TASK gives wurtzite CSi (+1.5% biaxial strain in the (11-20) plane, other dimensions held) a calculated band gap of 3.0 eV. Experimentally, unstrained CSi (2H, P63mc) has a band gap of 3.2 eV. r2SCAN+D4 gives As2B5PSb2 (space group Imm2, No. 44) a calculated band gap of 0.9 eV. mTASK gives Al2CaS4 (space group I422, No. 97) a calculated band gap of 5.3 eV. When Al2CaS4 (Fddd) is measured, the band gap is 4.83 eV (single crystal, 13 K, optical absorption). TM gives Sc2PtAg (space group P4/mmm) a calculated band gap of 0.0 eV. SCAN0 gives BeBrI3Zn (space group P1, No. 1) a calculated band gap of 5.1 eV. GGA-PBEsol gives AlGaTe5 (space group I-4, No. 82) a calculated band gap of 1.1 eV. GW (G0W0@r2SCAN) predicts that Ag2HgGeS3Te (space group Cm) (-1.5% biaxial strain in the (001) plane) has a calculated band gap of 0.8 eV. HSE gives BaScAu2Ga2 (space group P-3m1) a calculated band gap of 0.0 eV. rVV10 predicts that SnPtS2Te2 (space group P2/m) (remark: doubtful: it relaxed to a cell whose proportions differ from the given one's by over 8%) has a calculated band gap of 0.0 eV. HSE predicts that K3NbS4 (space group I-43m, No. 217) (on the lattice of Tl3NbS4) has a calculated band gap of 3.1 eV. LDA predicts that Ba2NaO5Ta (space group Immm, No. 71) has a calculated band gap of 2.8 eV. HSE gives zinc blende MgSe a calculated band gap of 3.6 eV. In the lab, MgSe (F-43m) shows a band gap of 4.05 eV (zinc blende, 300 K). HSE gives Ag3NaSe4Zr (space group P-43m, No. 215) (+1% biaxial strain in the (111) plane) a calculated band gap of 2.2 eV. N12 gives BaPtTe (space group P-6m2) a calculated band gap of 0.0 eV. GAM predicts that CdSb4Sn2Zn (space group I-4, No. 82) (at 4.5 GPa) has a calculated band gap of 0.0 eV. optB86b-vdW predicts that AlNb3SnW3 (space group R3, No. 146) has a calculated band gap of 0.0 eV.